Crystal & Space group & Theory & Remark & V/N [Å³/atom] & lab value \\
\hline
TiB & Pnma, No. 62 & BEEF-vdW & - & 10.6 & volume = 10.67 Å³/atom (diffraction) \\
α-InCl & P2$_1$3, No. 198 & r2SCAN+D3 & - & 28.4 & volume = 29.56 Å³/atom (diffraction) \\
LiN3 & C2/m & rev-vdW-DF2 & - & 10.7 & - \\
SbSBr & Pnma & vdW-DF2 & - & 30.8 & volume = 26.18 Å³/atom (diffraction) \\
Sr5Nb4O15 & P-3c1 & revPBE+D3 & - & 13.3 & volume = 13.30 Å³/atom (293 K, diffraction) \\
SiP$_2$O$_7$ & Pa-3, No. 205 & r2SCAN+D3 & - & 11.1 & SiP2O7 (P21/c): volume = 10.88 Å³/atom (diffraction) \\
zinc-blende AlP & F-43m, No. 216 & revPBE+D3 & - & 19.9 & - \\
pyrophanite (MnTiO$_3$) & - & PBE+D3 & D3 may have made this false & 10.9 & volume = 10.89 Å³/atom (diffraction) \\
scheelite HfGeO$_4$ & - & r2SCAN, at 300 K with vibrations & - & 10.4 & volume = 10.34 Å³/atom (diffraction) \\
rhombohedral LaAlO$_3$ & R-3c, No. 167 & BLYP & - & 11.5 & volume = 11.05 Å³/atom (diffraction) \\
beta-Mo$_2$N & - & vdW-DF2 & - & 12.9 & volume = 11.76 Å³/atom (diffraction) \\
TlBiTe$_2$ & R-3m, No. 166 & vdW-DF2 & - & 40.4 & - \\
NaBa$_2$Cu$_3$S$_5$ & C2/m, No. 12 & PBE+D3 & - & 20.6 & volume = 21.35 Å³/atom (293 K, diffraction) \\
stephanite (Ag$_5$SbS$_4$) & - & DFT-r2SCAN & - & 21.2 & volume = 20.80 Å³/atom (diffraction) \\
BaTi4O9 & Pmmn & r2SCAN+D4 & - & 12.4 & - \\
C15 LaRh$_2$ & Fd-3m, No. 227 & DFT-r2SCAN & - & 18.7 & volume = 18.63 Å³/atom (diffraction) \\
PbO-type FeTe & - & vdW-DF-cx & - & 20.5 & FeTe (P63/mmc): volume = 17.67 Å³/atom (diffraction) \\
FeOCl & Pmmn, No. 59 & vdW-DF-cx & - & 16.1 & volume = 16.47 Å³/atom (diffraction) \\
Tb3Fe5O12 & Ia-3d & r2SCAN0 & - & 11.8 & volume = 12.02 Å³/atom (diffraction) \\
KTaO3 & Pm-3m & vdW-DF2 & - & 13.5 & volume = 12.69 Å³/atom (298 K, diffraction) \\
Zr$_2$Co & I4/mcm, No. 140 & optB88-vdW & - & 18.2 & volume = 18.62 Å³/atom (diffraction) \\
half-Heusler MnIrSn & - & BLYP & - & 20.3 & volume = 19.69 Å³/atom (diffraction) \\
LuCoC$_2$ & Amm2, No. 38 & HSEsol & - & 11.0 & - \\
D03 Fe$_3$Si & - & LAK & - & 11.9 & volume = 11.34 Å³/atom (diffraction) \\